| compound | symmetry | system | experiment | functional | remark | result |
|---|---|---|---|---|---|---|
| GaCuMg4 | I422 | cadmium-on-magnesium substitution, 1 in 16 | - | SevenNet-l3i5 (machine-learned potential) | - | substitution energy -0.02 eV |
| SrV2O5 | P21/m | neutral O vacancy (next to 1 V), 32-atom cell | - | DFT-r2SCAN | - | net μ_spin per cell 2 μB; maximum site-projected spin moment 1.864 μB |
| In2PdPt2Zr3Mg(0 1 0) | Amm2 | 6.5 Å film | - | DFT-r2SCAN | - | electronic density of states near the Fermi level (within about 0.2 eV) 1.034 states/eV per atom |
| AlGa6AsSb6 | Imm2 | tin-on-antimony substitution (site 3 of 3), 1 in 12 | - | DFT-PBEsol | - | substitution energy 0.68 eV |
| Zn3NiPt(1 1 0) | C2/c | 8.2 Å film | - | DFT (LDA) | - | electronic density of states near the Fermi level (within about 0.2 eV) 0.371 states/eV per atom |
| ordered TaW1.5Mo0.5N3 | Cm | - | - | TM | - | electronic density of states near the Fermi level (within about 0.4 eV) 0.464 states/eV per atom |
| PdEuKO3 | C2/m | lead-on-europium substitution, 1 in 6 | - | PET-OMat-S+D3(BJ) (machine-learned potential) | - | substitution energy 4.97 eV |
| CrLi2Cl4 | C2/c | - | - | LAK | not the ground state | maximum site-projected spin moment 3.746 μB |
| Ga5P3As2 | C2 | (100) surface, 4.4 Å film | - | DFT-PBEsol | - | CBM depth below vacuum 4.59 eV |
| Ba2ZrTiO6 | Fm-3m | Nb substituting for Zr, 1 in 4 | undoped Ba2ZrTiO6 (alloy, Pm-3m): band gap = 3.3 eV (diffuse reflectance) | DFT-HSE06 | - | computed largest eigenvalue gap in the neighborhood of the Fermi level 3.488 eV; computed E_LUMO − E_HOMO 0.000 eV |
| Hg5SeTe4 | I-4 | Ga substituting for Hg (next to 4 Te), 1 in 15 | - | r2SCAN+SOC | doubtful: it includes the strain energy of another functional's geometry | substitution energy 0.19 eV |
| B5P2As2Sb | R3m | bismuth-on-arsenic substitution (site 2 of 2), 1 in 6 | - | DFT-HSE06 | - | computed largest eigenvalue gap in the neighborhood of the Fermi level 1.026 eV; computed E_LUMO − E_HOMO 1.026 eV |